{"formula": "Sn2AuLi2(001)", "sg": "I41/amd, no. 141", "case": "19.6 Å thick film", "xc": "BEEF-vdW", "remark": "doubtful", "density of electronic states g(E) within roughly 0.2 eV on either side of the Fermi level [states/eV per atom]": 0.382}
{"formula": "Au2NiMo", "sg": "P4mm, no. 99", "xc": "PET-OMat-S (machine-learned potential)", "C44 [GPa]": 34.87, "Voigt-Reuss-Hill Poisson ratio ν_VRH": 0.389, "polycrystalline longitudinal sound velocity [km s⁻¹]": 3.851, "transverse acoustic velocity v_T in polycrystalline form [km s⁻¹]": 1.639, "Θ_D (elastic) [K]": 221.4}
{"formula": "Ga6ScLa", "sg": "P4/mmm, no. 123", "case": "Sn(Ga) (next to 8 Ga and 4 La), site fraction 1/24", "xc": "r²SCAN-L", "remark": "doubtful: it includes the strain energy of another functional's geometry", "substitution energy E_sub [eV]": 0.12}
{"formula": "VTi2HfO8", "sg": "Immm, no. 71", "xc": "vdW-DF2", "magnetic moment [μB per atom]": 0.08}
{"formula": "TaZr3Se7Te", "sg": "Cm, no. 8", "xc": "r²SCAN+D3(BJ)", "density of electronic states g(E) within roughly 0.4 eV on either side of the Fermi level [states/eV per atom]": 0.316}
{"formula": "Sr2Nb2O7 (strontium pyroniobate)", "sg": "C2/m, no. 12", "xc": "SevenNet-0 (machine-learned potential)", "volume [Å^3/atom]": 18.5, "experiment": "Sr2Nb2O7 (Cmc21): volume 13.58 Å³/atom (diffraction)"}
{"formula": "Ni2SnSe3", "sg": "P-3m1, no. 164", "xc": "MACE-MPA-0 (machine-learned potential)", "volume [Å^3/atom]": 19.4}
{"formula": "Sr2Cu3Se2O2", "sg": "I4/mmm", "case": "neutral Se interstitial, 36-atom cell", "xc": "HSE12", "remark": "doubtful: a missing or small moment may come from starting with too little spin, or none", "density of electronic states g(E) within roughly 0.4 eV on either side of the Fermi level [states/eV per atom]": 0.204}
{"formula": "AlGa2Ag3Se6", "sg": "I-4, no. 82", "xc": "PBEsol", "formation energy from the elements [eV per atom]": -0.47}
{"formula": "ZnCsAs(010)", "sg": "C2/m, no. 12", "case": "4.2 Å thick film", "xc": "r2SCAN", "ionization potential [eV]": 3.40}
{"formula": "La2ScGe2", "sg": "P4/mbm", "case": "neutral La interstitial, 30-atom cell, from the pure elements", "xc": "PET-MAD-S 1.6 (machine-learned potential)", "E_f [eV]": 2.80}
{"formula": "SnHf3Se6Te2", "sg": "Cm, no. 8", "case": "sheet, 2 layers thick", "xc": "rVV10", "calculated band-gap energy [eV]": 0.00}
{"formula": "Ga3AgTi4", "sg": "P4/mmm, no. 123", "xc": "SCAN+rVV10", "density of electronic states g(E) within roughly 0.4 eV on either side of the Fermi level [states/eV per atom]": 0.750}
{"formula": "TiV5Sb2", "sg": "P-4m2", "case": "Si substituting for Sb, 1 in 8", "xc": "optB88-vdW", "remark": "doubtful: it includes the strain energy of another functional's geometry", "substitution energy E_sub [eV]": -1.05}
{"formula": "In3Hg2Li3Se8", "sg": "P-4, no. 81", "xc": "HISS", "calculated band-gap energy [eV]": 2.17}
{"formula": "Al6MoTi", "sg": "P4/mmm, no. 123", "case": "Si(Al) (next to 8 Al and 4 Ti), site fraction 1/24", "xc": "SevenNet-l3i5 (machine-learned potential)", "substitution energy E_sub [eV]": -0.01}